Q: What does GGA-PBEsol give for hexagonal intermetallic FeAg2Al3Ga3 (P-62m) (with the lattice vectors of FeZn2Al3Ga3)?
A: The DOS near EF (about ±0.2 eV) is 0.624 states/eV per atom.

Q: What does rMGGAC give for trigonal Ga2B2N3Sb (P3m1) (with the lattice vectors of Ga2B2N3As)?
A: The calculated band gap Eg is 0.00 eV.

Task: estimate the MACE-MPA-0 (machine-learned potential) result for MnRuBi3 (Cmmm).
Answer: isotropic shear modulus μ (Hill approximation) 15.22 GPa, E_VRH 40.99 GPa, Poisson's ratio νH in the Hill approximation 0.346, isotropic aggregate VP 2.507 km s⁻¹, transverse wave speed cT in a polycrystalline solid 1.216 km s⁻¹ and Debye temperature (elastic) 138.6 K

Q: What does GGA-PBEsol give for orthorhombic Y5P4S (Immm)?
A: The V/N is 21.7 Å³/atom.

Task: estimate the r²SCAN result for AuCu I (under biaxial strain of -3% in the (100) plane).
Answer: V/N 14.5 Å³/atom
In the lab, unstrained AuCu (P4/mmm) shows a volume of 14.39 Å³/atom (diffraction).

Q: What does HSE give for tetragonal Pb2Cu2ZnO2S2 (I4/mmm)?
A: The calculated band gap Eg is 1.42 eV.

Q: What does GGA-PBEsol give for tetragonal intermetallic FeCo3Pt2Ni2 (P-4m2) (P = 4 GPa)?
A: The V/N is 11.6 Å³/atom.

Q: What does HSE give for cubic titanium tin carbide (Ti3SnC) (Pm-3m) (remark: doubtful: it includes the strain energy of another functional's geometry)?
A: The formation enthalpy is -0.64 eV per atom.

Task: estimate the SevenNet-l3i5 (machine-learned potential) result for VAu7 (I4/mmm) (remark: without LO-TO splitting).
Answer: highest phonon wavenumber at q = 0 (without LO–TO splitting) 167 cm⁻¹

Q: What does r2SCAN+D3(BJ) give for orthorhombic CN2OSe2 (P212121) (P = 1 GPa)?
A: The calculated minimum direct energy gap is 1.569 eV.

Q: What does GFN1-xTB (tight binding) give for Si2CN4 (Aea2) (+1% uniaxial strain along [010], other dimensions held)?
A: The average electron effective mass is 1.57 mₑ.

Q: What does EAM (force field) give for tetragonal intermetallic Ta8Co (I4/mmm)?
A: The c44 is 85.66 GPa, the Poisson's ratio νH in the Hill approximation is 0.353, the isotropic aggregate VP is 3.950 km s⁻¹, the transverse wave speed cT in a polycrystalline solid is 1.881 km s⁻¹ and the Debye temperature (elastic) is 243.6 K.

Task: estimate the r²SCAN result for trigonal hafnium zirconium carbide (HfZr2C2) (P3m1).
Answer: DOS near EF (about ±0.2 eV) 0.232 states/eV per atom

Q: What does DFT-LDA give for cubic lead scandium tantalum oxide?
A: The hole conductivity effective mass (directional harmonic mean) is 0.435 mₑ.

Task: estimate the r²SCAN result for tetragonal manganese iron copper telluride (MnFeCu2Te4) (P-42m).
Answer: cell parameter a 5.844 Å, c-axis lattice parameter 6.024 Å, crystal density 6.040 g/cm3 and mean NN distance 2.598 Å

Q: What does r²SCAN give for tetragonal Sr2Pd4As3Pb (P-4m2)?
A: The V/N is 21.2 Å³/atom.